{"compound": "Nb2Mo2O11", "space_group": "#12", "method": "G₀W₀@r2SCAN", "calculated G0W0 band gap [eV]": 3.70}
{"compound": "4H-SiC", "method": "G₀W₀@r2SCAN", "calculated G0W0 band gap [eV]": 3.47, "expt.": "band gap = 3.3 eV (4H, approximate)"}
{"compound": "AgZn2AlSe4", "space_group": "#121", "method": "G₀W₀@r2SCAN", "calculated G0W0 band gap [eV]": 2.55}
{"compound": "Tl2TeI4", "space_group": "I4/mmm", "method": "G₀W₀@r2SCAN", "calculated G0W0 band gap [eV]": 2.34}
{"compound": "PbBiTcO7", "space_group": "#147", "method": "G₀W₀@r2SCAN", "calculated G0W0 band gap [eV]": 3.56}
{"compound": "defect chalcopyrite CdGa2Se4", "space_group": "#82", "system": "atoms: as cut", "method": "G₀W₀@r2SCAN", "calculated G0W0 band gap [eV]": 2.56, "expt.": "band gap = 2.43 eV"}
{"compound": "PbF4", "space_group": "I4/mmm", "method": "G₀W₀@r2SCAN", "calculated G0W0 band gap [eV]": 4.77}
{"compound": "TlBiCl6", "space_group": "#12", "method": "G₀W₀@r2SCAN", "calculated G0W0 band gap [eV]": 3.02}
{"compound": "GeSi6C7", "space_group": "#36", "method": "G₀W₀@r2SCAN", "calculated G0W0 band gap [eV]": 3.33}
{"compound": "WO3", "space_group": "Pnma", "method": "G₀W₀@r2SCAN", "calculated G0W0 band gap [eV]": 2.79, "expt.": "WO3 (phase not stated): band gap = 2.7 eV (indirect, approximate)"}
{"compound": "SrOsO5", "space_group": "#57", "method": "G₀W₀@r2SCAN", "calculated G0W0 band gap [eV]": 3.21}
{"compound": "Mg3Ga2S6", "space_group": "#146", "method": "G₀W₀@r2SCAN", "calculated G0W0 band gap [eV]": 4.00}